DFT results

PBE predicts that Sc3BSn (Pm-3m) (+1% uniaxial strain along [111]) (remark: without LO-TO splitting) has a highest zone-center phonon of 468 cm⁻¹.

PBEsol gives TiNa<sub>4</sub>P<sub>2</sub>O<sub>9</sub> (Cmme) (remark: without LO-TO splitting) a highest zone-center phonon of 1157 cm⁻¹.

optB88-vdW predicts that B2 AlSc (-1.5% biaxial strain in the (001) plane, other dimensions held) (remark: without LO-TO splitting) has a highest zone-center phonon of 281 cm⁻¹.

MACE-MPA-0 (machine-learned potential) gives MgB<sub>2</sub>ZrO<sub>6</sub> (R-3) (remark: without LO-TO splitting) a highest zone-center phonon of 1180 cm⁻¹.

AM05 gives Mg<sub>3</sub>ZnSe<sub>4</sub> (magnesium zinc selenide) (P-43m) (remark: without LO-TO splitting) a highest zone-center phonon of 319 cm⁻¹.

SevenNet-l3i5 (machine-learned potential) predicts that intermetallic Ta<sub>2</sub>MoOs (Fm-3m) (+1.5% biaxial strain in the (001) plane) (remark: without LO-TO splitting) has a highest zone-center phonon of 143 cm⁻¹.

PET-OMat-S (machine-learned potential) gives intermetallic YZn (Pm-3m) (on the lattice of YCu) (remark: without LO-TO splitting) a highest zone-center phonon of 164 cm⁻¹.

PET-OMat-S (machine-learned potential) gives Pt<sub>2</sub>Ir<sub>2</sub>GeSi<sub>3</sub> (Pm) (remark: without LO-TO splitting) a highest zone-center phonon of 406 cm⁻¹.

LDA gives Al2AsSb (R3m) (remark: without LO-TO splitting) a highest zone-center phonon of 365 cm⁻¹.

PBEsol gives GaScInN<sub>3</sub> (gallium scandium indium nitride) (Imm2) (remark: without LO-TO splitting) a highest zone-center phonon of 573 cm⁻¹.

PBEsol gives RbAsF<sub>6</sub> (R-3) (remark: without LO-TO splitting) a highest zone-center phonon of 654 cm⁻¹.

PBEsol predicts that AgIn (C2/m) (-1.2% biaxial strain in the (001) plane) (remark: without LO-TO splitting) has a highest zone-center phonon of 162 cm⁻¹.

PET-OMat-S (machine-learned potential) predicts that intermetallic NiZnGa<sub>2</sub> (P-3m1) (remark: without LO-TO splitting) has a highest zone-center phonon of 274 cm⁻¹.

PET-OMAD-S (machine-learned potential) gives LuGaO3 (P63/mmc) (+0.5% biaxial strain in the (0001) plane) (remark: without LO-TO splitting) a highest zone-center phonon of 629 cm⁻¹.

r2SCAN gives half-Heusler FeTaSb (remark: without LO-TO splitting) a highest zone-center phonon of 275 cm⁻¹.

PET-OMAD-S+D3(BJ) (machine-learned potential) predicts that GaAl<sub>2</sub>Sb<sub>3</sub> (gallium aluminum antimonide) (P3m1) (+1.6% biaxial strain in the (10-10) plane) (remark: without LO-TO splitting) has a highest zone-center phonon of 323 cm⁻¹.

PET-OMat-S (machine-learned potential) predicts that a sheet of FeNiPBr (remark: without LO-TO splitting) has a highest zone-center phonon of 375 cm⁻¹.

EAM (force field) gives intermetallic Ti<sub>2</sub>WAl<sub>9</sub> (P4/mmm) (remark: without LO-TO splitting) a highest zone-center phonon of 290 cm⁻¹.

r2SCAN gives S (P3<sub>2</sub>21) (remark: without LO-TO splitting) a highest zone-center phonon of 492 cm⁻¹. In experiments on S (orthorhombic S8, Fddd), the highest zone-centre phonon is 470 cm⁻¹ (powder, Raman).

PET-OMat-S (machine-learned potential) predicts that Nb<sub>4</sub>VN<sub>5</sub> (niobium vanadium nitride) (C2/m) (remark: not the ground state; without LO-TO splitting) has a highest zone-center phonon of 583 cm⁻¹.

PBEsol predicts that YNbO<sub>4</sub> (yttrium niobium oxide) (Cmmm) (at 4.5 GPa) (remark: without LO-TO splitting) has a highest zone-center phonon of 809 cm⁻¹. As measured, YNbO4 (M fergusonite (monoclinic), C2/c) at ambient pressure has a highest zone-centre phonon of 832 cm⁻¹ (Raman-active modes only, Raman spectroscopy).

PET-OMat-S (machine-learned potential) predicts that rutile TiO<sub>2</sub> (+1.5% biaxial strain in the (001) plane) (remark: without LO-TO splitting) has a highest zone-center phonon of 742 cm⁻¹. In the lab, unstrained TiO2 (rutile, P42/mnm) shows a highest zone-centre phonon of 826 cm⁻¹ (Raman-active B2g mode).

PET-OMAD-S (machine-learned potential) predicts that Ta<sub>6</sub>HfC<sub>7</sub> (tantalum hafnium carbide) (Immm) (remark: without LO-TO splitting) has a highest zone-center phonon of 670 cm⁻¹.

PBE predicts that B2 AlNi (Pm-3m) (+2% uniaxial strain along [111]) (remark: without LO-TO splitting) has a highest zone-center phonon of 293 cm⁻¹.